Calculated properties

Experiment gives AlAsO4 (P3121) a volume of 13.61 Å³/atom (173 K, diffraction). Calculations on AlAsO4 (I4_1/amd, #141) with GGA-PBEsol yield a volume per atom of 10 Å3/atom.
Calculations on MgNbSb (P4/nmm, #129) with MS-B86bl yield a volume per atom of 22 Å3/atom.